Calculated properties

r2SCAN+U run on AgMnO2 (space group #122) finished: magnetic moment = 0.00 μ_B/atom
r2SCAN+U run on FeZrF6 (space group #2) (remark: the magnetic order is undecided) finished: magnetic moment = 0.50 μ_B/atom
r2SCAN+rVV10 run on Hf5Pt3B (space group #193) finished: theoretical bandgap energy = 0.00 eV
r²SCAN run on LiMn5Au3 (space group #5) finished: ρ_calc = 10.35 g/cm3, energy relative to competing phases = 26 meV per atom, cohesive energy per atom = 3.45 eV per atom, density of states at the Fermi level = 0.29 per eV per atom
r²SCAN run on Sr2HgCd (space group #123) finished: atomic volume = 32.1 Å3/atom
r²SCAN run on IrAu4Zn5 (space group P2/m) finished: magnetic moment = 0.00 μ_B/atom
r2SCAN+rVV10 run on CsTiBr3 (space group #221) finished: atomic volume = 30.9 Å3/atom [lab value: CsTiBr3 (P63/mmc): volume 32.27 Å³/atom (diffraction)]
r²SCAN run on Ti5Be4Zn (space group #123) finished: magnetic moment = 0.00 μ_B/atom